Simulation summary

orthorhombic LuTi₂AlGa₃ [Fmm2, #42] by PBEsol -> mean atomic volume 16.9 Å³/atom
tetragonal AgRhPt₂Al₄ [P4mm, #99] by PET-OMat-S (machine-learned potential) -> mean atomic volume 14.9 Å³/atom
orthorhombic In₃BiO₇ [Cmcm, #63] by SevenNet-0 (machine-learned potential) -> mean atomic volume 13.4 Å³/atom
hexagonal ruthenium monoboride [P6̄m2, #187] by PBEsol -> mean atomic volume 9.9 Å³/atom
rhombohedral BaAsO₃ [R3m, #160] by r2SCAN+D4 -> mean atomic volume 17.6 Å³/atom
tetragonal Cu₂Bi₂O₂SSe [P4mm, #99], +1.2% [001] uniaxial strain by PBEsol+D3(BJ) -> mean atomic volume 15.7 Å³/atom
rhombohedral MgLa₂ZrO₆ [R3̄, #148] by PBEsol -> mean atomic volume 13.0 Å³/atom
L12 Pt₃Cu by r²SCAN -> mean atomic volume 14.4 Å³/atom
orthorhombic dilithium oxide [Pnma, #62], -2.4% (001) biaxial strain by vdW-DF3-opt1 -> mean atomic volume 7.3 Å³/atom [observed: unstrained Li2O (Fm-3m): volume = 8.23 Å³/atom (diffraction)]
orthorhombic CsRbHgGeSe₄ [I222, #23] by HSE12 -> mean atomic volume 32.1 Å³/atom
Ga2Te3 [I41md] by LDA -> mean atomic volume 32.9 Å³/atom
hydrogen bromide phase III by optB86b-vdW -> mean atomic volume 21.6 Å³/atom [observed: volume = 23.36 Å³/atom (diffraction)]